r2SCAN0 gives InPS<sub>4</sub> in I-4 a unit cell dimension a of 5.728 Å and a unit-cell edge length c of 9.042 Å. In the lab, InPS4 (I-4) shows a = 5.6, c = 9.02 Å (structure determination).
revPBE+D3 predicts that α-bismuth ferrite has a unit cell dimension a of 5.592 Å and a unit-cell edge length c of 13.772 Å. In experiments on BiFeO3 (R3c), a = 5.58, c = 13.9 Å (rhombohedrally distorted perovskite R3c).
vdW-DF2 gives MoPt2-type Pt<sub>2</sub>V in Immm a unit cell dimension a of 2.829 Å, a unit-cell edge length b of 3.884 Å and a unit-cell edge length c of 8.756 Å. In the lab, Pt2V (Immm) shows a = 2.73, b = 3.8, c = 8.323 Å (diffraction, on the paper's own axes).
optB86b-vdW predicts that Pb<sub>4</sub>V<sub>2</sub>O<sub>21</sub>Se<sub>6</sub> in Fdd2 has a unit cell dimension a of 12.317 Å, a unit-cell edge length b of 24.775 Å and a unit-cell edge length c of 12.979 Å. As measured, Pb4V2O21Se6 (Fdd2) has a = 12.215, b = 25.029 Å (single crystal, 296 K, single-crystal X-ray diffraction, on the paper's own axes).
PBE0 predicts that brownmillerite dicalcium ferrite has a unit cell dimension a of 5.440 Å, a unit-cell edge length b of 14.681 Å and a unit-cell edge length c of 5.586 Å. Experiment gives Ca2Fe2O5 (Pnma) a = 5.426, c = 5.597 Å (powder, 295 K, X-ray Rietveld refinement, on the paper's own axes).
PBEsol gives Sn2P2Se6 in P21/c a unit cell dimension a of 6.841 Å, a unit-cell edge length b of 7.631 Å, a unit-cell edge length c of 11.494 Å and an angle β between lattice vectors a and c of 124.91 deg. Measurements on it find a = 6.81, b = 7.679, c = 11.706 Å (diffraction structure determination, on the paper's own axes).
HSE06+D3 predicts that the cesium mercury sulfide Cs<sub>2</sub>Hg<sub>3</sub>S<sub>4</sub> in Ibam has a unit cell dimension a of 6.224 Å, a unit-cell edge length b of 11.454 Å and a unit-cell edge length c of 14.268 Å. As measured, it has a = 6.278, b = 11.601, c = 14.431 Å (293 K, diffraction, on the paper's own axes).
r2SCAN+rVV10 gives mcconnellite (cuprous chromite) a unit cell dimension a of 2.943 Å and a unit-cell edge length c of 17.121 Å. Experiment gives CuCrO2 (R-3m) a = 2.975, c = 17.102 Å (mcconnellite).
PBE0 predicts that Ga<sub>3</sub>Nd<sub>3</sub>Ge<sub>2</sub>O<sub>10</sub>S<sub>3</sub> in P-62c has a unit cell dimension a of 10.069 Å and a unit-cell edge length c of 7.359 Å. Measurements on it find a = 10.016, c = 7.337 Å (hexagonal, single crystal).
HSE06+D3 predicts that the barium silver tin sulfide BaAg<sub>2</sub>SnS<sub>4</sub> in I222 has a unit cell dimension a of 6.843 Å, a unit-cell edge length b of 7.019 Å and a unit-cell edge length c of 7.930 Å. As measured, it has a = 6.854, b = 7.127, c = 8.117 Å (diffraction, on the paper's own axes).
r2SCAN0 gives BST50 (BaSrTi<sub>2</sub>O<sub>6</sub>) in Fm-3m a unit cell dimension a of 7.851 Å.
vdW-DF-cx predicts that thorium oxytelluride (ThOTe) in P4/nmm has a unit cell dimension a of 4.118 Å and a unit-cell edge length c of 7.515 Å. Experiment gives it a = 4.12, c = 7.56 Å (PbFCl type, X-ray diffraction).
LAK predicts that Ba in Im-3m has a unit cell dimension a of 5.158 Å. Measurements on it find a = 5.01 Å (bcc, 298 K).
HSE06+D3 gives intermetallic Rh<sub>2</sub>VSn in I4/mmm a unit cell dimension a of 4.123 Å and a unit-cell edge length c of 6.859 Å. As measured, it has a = 4.062, c = 7.291 Å (diffraction).
r2SCAN+rVV10 gives Heusler Pd2HfAl in Fm-3m a unit cell dimension a of 6.366 Å. In experiments on it, a = 6.367 Å (295 K, powder X-ray diffraction).
HSE06+D3 predicts that bcc tantalum has a unit cell dimension a of 3.256 Å. In experiments on Ta (Im-3m), a = 3.3 Å (cubic).